Computed values

formula & space group & lab value & theory & remark & calculated band gap [eV] \\
\hline
Br$_{6}$Pb$_{2}$V & R$\bar{3}$ & - & HSE06 hybrid DFT & - & 2.55 \\
CCs$_{2}$I$_{18}$Zr$_{7}$ & R$\bar{3}$ & - & HSE06 hybrid DFT & - & 0.32 \\
HfTi2Pd & P4mm & - & r2SCAN meta-GGA & - & 0.00 \\
Ge$_{3}$P$_{2}$Pt & P1 & - & r2SCAN meta-GGA & - & 0.18 \\
Ba$_{2}$Cu$_{3}$O$_{6}$Sm & P4/mmm & - & r²SCAN+U & 4f levels left out & 0.79 \\
Mn$_{2}$Na$_{2}$Se$_{6}$U & C2/m & - & HSE06 hybrid DFT & - & 0.00 \\
Br$_{6}$CsKV & Cm & - & r²SCAN+U+rVV10 & - & 0.60 \\
C$_{8}$H$_{18}$N$_{2}$O$_{12}$Se$_{2}$V$_{2}$ & P$\bar{1}$ & - & r²SCAN+U+rVV10 & - & 2.45 \\
ordered W$_{0.5}$Mo$_{0.5}$Se$_{0.5}$S$_{1.5}$ & P$\bar{6}$m2 & - & HSE06 hybrid DFT & - & 1.13 \\
Ir$_{2}$MnTi & P4/mmm & - & r2SCAN meta-GGA & - & 0.00 \\
Sr3Ca5Mn8O23 & Pm & - & HSE06 hybrid DFT & - & 0.00 \\
AlCrIn$_{2}$Te$_{6}$ & C2/c & - & r²SCAN+rVV10 & - & 0.29 \\
Li8InO6 & R-3 & - & HSE06 hybrid DFT & - & 0.00 \\
orthorhombic antiperovskite Ba$_{3}$OSi & - & band gap = 0.62 eV (orthorhombic inverse perovskite, ceramic, 300 K, diffuse reflectance) & HSE06 hybrid DFT & - & 0.60 \\
C9H11Cl2NO2 & C2/m & - & r²SCAN+rVV10 & - & 4.90 \\
FO$_{11}$V$_{6}$ & Pm & - & r²SCAN+U & - & 0.30 \\
C$_{10}$H$_{7}$FN$_{2}$O$_{2}$ & P2$_{1}$ & - & HSE06 hybrid DFT & - & 3.22 \\
In$_{3}$PuSc$_{2}$Te$_{6}$ & C2/m & - & r²SCAN+rVV10 & - & 0.17 \\
MgH2Se2O8 & P21/c & - & HSE06 hybrid DFT & - & 5.76 \\
CuFeTi$_{2}$ & Fm$\bar{3}$m & - & r2SCAN meta-GGA & - & 0.00 \\
Sr2LaV3O9 & C2/m & - & HSE06 hybrid DFT & - & 1.32 \\
CCl$_{2}$N$_{2}$SrYb & Cm & - & HSE06 hybrid DFT & - & 2.97 \\
RbPb2IO6 & P21/c & - & r2SCAN meta-GGA & - & 2.97 \\
C$_{12}$H$_{14}$N$_{2}$O$_{4}$S & Pc & - & HSE06 hybrid DFT & - & 3.78 \\
Br$_{5}$Cs$_{2}$Cu$_{2}$ & C2/m & - & HSE06 hybrid DFT & - & 0.00 \\
Ba$_{2}$GaS$_{5}$Sn & Cmc2$_{1}$ & - & HSE06 hybrid DFT & - & 0.00 \\
HfTe$_{4}$V & P2/m & - & HSE06 hybrid DFT & - & 0.00 \\
Ba$_{3}$CeS$_{7}$ & Imm2 & - & HSE06 hybrid DFT & - & 2.07 \\
AuFe$_{2}$Pd$_{6}$ & C2/m & - & r2SCAN meta-GGA & - & 0.00 \\
Ge$_{7}$Pt$_{12}$Sc$_{2}$ & P$\bar{6}$ & - & r2SCAN meta-GGA & - & 0.00 \\
Ce$_{2}$Li$_{3}$Se$_{6}$Th & C2/m & - & HSE06 hybrid DFT & - & 0.00 \\
CaI$_{6}$Pu$_{2}$ & C2/m & - & HSE06 hybrid DFT & - & 0.82 \\